Computed values

LiAlSe2 (I-42d), -2.4% uniaxial strain along [100]
functional: DD-RSH-CAM
theoretical energy gap: 4.60 eV
experiment: unstrained LiAlSe2 (Pna21): band gap 3.6 eV (powder, optical band gap)

C6H2Cl2O4 (P21/c, no. 14), external pressure of 3 GPa
functional: DSH
theoretical energy gap: 2.78 eV

RhMnNi2Se8 (C2/m), at 1 GPa
functional: hybrid DFT (HSE06)
remark: not the ground state
theoretical energy gap: 0.00 eV

intermetallic Au8In2Bi (P-1, no. 2)
functional: LAK
theoretical energy gap: 0.00 eV